Computed values

La$_2$NP in No. 129 | DFT-PBEsol | density of states within about 0.2 eV of the Fermi level 0.164 states/eV per atom
MgZnMo2N4 in P-3m1, -3.6% uniaxial strain along [0001] | DFT-PBEsol | hole mass (harmonic mean over directions) 0.614 m_e | energy relative to the unstrained cell 24.32 meV/atom | uniaxial stress, positive in tension -22.47 GPa
CsGeSb in No. 186, on the lattice of CsSnSb | DFT-r2SCAN | bulk modulus 14 GPa
PbSnS$_3$ in No. 221, at 12 GPa | SevenNet-0 (machine-learned potential) | bulk modulus 104 GPa
GeSn$_3$S$_5$Te$_3$ in No. 156 | DFT (LDA) | density of states within about 0.4 eV of the Fermi level 0.358 states/eV per atom
Ti$_6$O in No. 162, -2.4% biaxial strain in the (11-20) plane | GFN1-xTB (tight binding) | volume 15.5 Å³/atom [observed: unstrained Ti6O (P-31m): volume = 15.43 Å³/atom (diffraction)]
Ca$_2$Mo$_2$NO$_5$ in No. 123, on the lattice of Sr2Mo2NO5 | r²SCAN+rVV10 | density of states within about 0.2 eV of the Fermi level 0.243 states/eV per atom
Ag$_2$CdSiS$_2$Se$_2$ in No. 5, +0.8% uniaxial strain along [010] | DFT-PBEsol | electron effective mass 0.12 m_e
HfZrTa$_6$Ge$_4$ in No. 38 | DFT-r2SCAN | density 12.84 g/cm³ | mean distance to the nearest neighbour 2.716 Å | lattice constant a 5.421 Å | lattice constant b 5.421 Å | lattice constant c 14.49 Å | mean distance from the Ta site to its first shell of neighbours 2.742 Å
In$_2$Sc$_3$GaN$_6$ in No. 6 | LMBJ | electron effective mass 0.48 m_e
Zn$_3$S$_2$Se in No. 186, at 6 GPa | Stillinger-Weber (force field) | volume 19.7 Å³/atom
Cr$_3$Al$_4$ in No. 139, -1.6% biaxial strain in the (001) plane | DFT-PBEsol | strain normal to the (001) plane 1.933 %
Mo$_2$NiAs in No. 11 | PBEsol+DMFT | largest lasting moment of a d shell in the paramagnet 0.162 μB | largest instantaneous moment of a d shell 1.785 μB | mass enhancement of the quasiparticles 1.173
C4OS5 in Pc | r²SCAN+D3(BJ) | volume 18.0 Å³/atom [observed: volume = 18.66 Å³/atom (294 K, diffraction)]
FeCo$_9$Pt$_2$ in No. 156 | EAM (force field) | bulk modulus 189 GPa
Tl$_3$WO$_3$F$_3$ in No. 146 | AM05 (remark: doubtful: it includes the strain energy of another functional's geometry) | formation energy -1.95 eV/atom